Calculated properties

Compound  Space group  System  Functional  Theoretical band gap [eV]  observed
Bi2GeO5  No. 36  -  DFT-HSE06  3.76  Bi2GeO5 (orthorhombic, Cmc21): optical gap = 3.35 eV (powder, nanostructure, from absorption edge near 370 nm, nanosheet microflowers, UV-vis diffuse reflectance)
GeSbSe  No. 12  -  DFT-HSE06  0.59  -
CsGdMgTe3  No. 63  -  DFT-HSE06  2.47  -
Bi5O4F7  No. 41  -  DFT-HSE06  4.42  -
ZnTi8Sn7F48  Fm-3m  -  PBE0  4.65  -
Li2Ga  No. 63  -  r²SCAN+rVV10  0.00  -
CaOs2P2  No. 139  -  DFT-HSE06  0.00  -
Hf3Nb3Sn2  R32  -  DFT-r2SCAN  0.00  -
skippenite (Bi2TeSe2)  No. 166  -  HSE06+D3  1.04  Bi2TeSe2 (alloy, R-3m): band gap = 0.25 eV (ARPES at 10-80 K)
stannite-type CuZn2GaS4  -  -  an optimally tuned hybrid with spin-orbit coupling  3.15  -
Ag2ZnSiO4  No. 7  -  DFT-HSE06  2.23  -
K2CdO2  No. 60  -  DFT-HSE06  2.78  -
MnIrO4  No. 109  -  r²SCANh  0.96  -
Ba16Al31SbO64  No. 1  -  DFT-HSE06  4.20  -
BiAsS3  No. 62  -  DD-r²SCANH with spin-orbit coupling  1.51  -
Ge8Si15CS48  No. 1  -  DD-r²SCANH with spin-orbit coupling  3.26  -
Sr2ZnAsN  No. 11  -  DFT-HSE06  1.50  -
Sb2N5F11  C2/c  -  r²SCAN+rVV10  4.55  -
Cd2Zn  No. 225  -  DFT-r2SCAN  0.00  -
4H-SnS2  P63mc  -  DFT-HSE06  1.99  band gap = 2.22 eV (4-layer polytype, optical absorption)
Ca2Ge3O8  No. 12  start: r²SCAN  GW (G0W0@r²SCAN)  5.97  -
Ta4In  No. 166  -  DFT-r2SCAN  0.00  -
Ag2BeSiTe4  No. 121  NM calculation  DFT-r2SCAN  0.42  -
Rb3GdBr6  No. 15  -  DFT-r2SCAN  3.47  -